Calculated properties

Compound & Symmetry & System & lab value & Method & Remark & Result \\
\hline
YCuP$_2$Se$_6$ & P$\bar{3}$1c & - & - & r2SCAN+D3(BJ) & - & heat of formation -0.64 eV atom⁻¹ \\
Sc$_6$S$_2$OSe$_6$ & Imm2 & -3.6% biaxial strain parallel to (001) & - & DFT-HSE06 & - & computed smallest direct gap 3.305 eV; elastic strain energy 7.211 meV/atom; mean in-plane stress σ$_∥$ (positive = tensile) -1.075 GPa \\
Se$_2$I & C2/m & - & - & HSE06+D3(BJ) & - & computed VBM–CBM gap 0.95 eV \\
YScN$_2$ & C2 & - & - & DFT-r2SCAN & - & lattice constant a 5.779 angstrom; b-axis lattice constant 10.00 angstrom; lattice constant c 5.775 angstrom; theoretical density 5.131 g/cc; mean nearest-neighbour (NN) spacing 2.294 angstrom; β angle of the conventional unit cell 109.6 degrees \\
MnCoGe & I4mm & - & MnCoGe (hexagonal Ni2In-type, P63/mmc): ordered moment 2.4 μB (for Mn, NMR) & AM05 & - & average DOS within approximately ±0.2 eV of the Fermi level 0.772 states/eV per atom; average v$_F$ 2.698 10⁵ m/s; degree of spin polarisation around E$_F$ -8.27 %; max. atomic spin moment m$_s$ 2.018 μ_B \\
Sr$_3$Ca$_3$HfO$_8$ & C2/m & -2% strain applied along the [001] axis & - & DFT-r2SCAN & - & conduction-band effective mass 0.67 mₑ \\
Ti$_4$Mn$_2$Ir$_4$NiPtAl$_4$ & I$\bar{4}$2m & - & - & MACE-MPA-0 (machine-learned potential) & - & G$_H$ 60.66 GPa; Young's modulus (Voigt–Reuss–Hill average) 163.4 GPa; elastic modulus C$_{11}$ 277.8 GPa; elastic modulus C$_{12}$ 140.4 GPa; elastic modulus C$_{13}$ 169.5 GPa; elastic modulus C$_{33}$ 167.9 GPa \\
PtS & P42/mmc & +1.5% biaxial strain in the (001) plane & - & PET-OMAD-S (machine-learned potential) & - & elastic strain energy 3.279 meV/atom; mean in-plane stress σ$_∥$ (positive = tensile) 1.841 GPa \\
Sc$_2$FeRu$_3$C$_2$P$_2$ & Cm & -1.6% biaxial strain parallel to (100) & - & PET-MAD-S 1.6 (machine-learned potential) & - & average volume per atom 13.0 Å³/atom \\
Pb$_4$GeSi$_7$ & P3m1 & 2 GPa & - & MACE-MPA-0 (machine-learned potential) & doubtful: it relaxed to a cell whose proportions differ from the given one's by over 8% & average volume per atom 25.7 Å³/atom \\
Hf$_{10}$In$_6$N & P$\bar{3}$1m & - & - & PET-OMat-S (machine-learned potential) & - & heat of formation -0.31 eV atom⁻¹ \\
Zr$_3$Ga$_2$ & P4/mbm & - & volume 19.94 Å³/atom (diffraction) & DFT (LDA) & - & average volume per atom 18.8 Å³/atom \\
Cs$_2$La$_2$Bi$_2$S & I4/mmm & - & - & DFT-r2SCAN & - & theoretical density 5.329 g/cc; mean nearest-neighbour (NN) spacing 3.235 angstrom; lattice constant a 5.618 angstrom; lattice constant c 19.62 angstrom; La-site bond length averaged over the 2 nearest neighbours 2.809 angstrom \\
Na$_2$ThSb$_2$ & P$\bar{3}$m1 & - & - & DFT-r2SCAN & - & average volume per atom 31.7 Å³/atom \\
HfTiTa2Si4 & Pmmm & - & - & DFT-r2SCAN & - & computed VBM–CBM gap 0.00 eV \\
Li$_6$AsSb & P$\bar{6}$m2 & - & - & HSEsol & - & average volume per atom 17.4 Å³/atom \\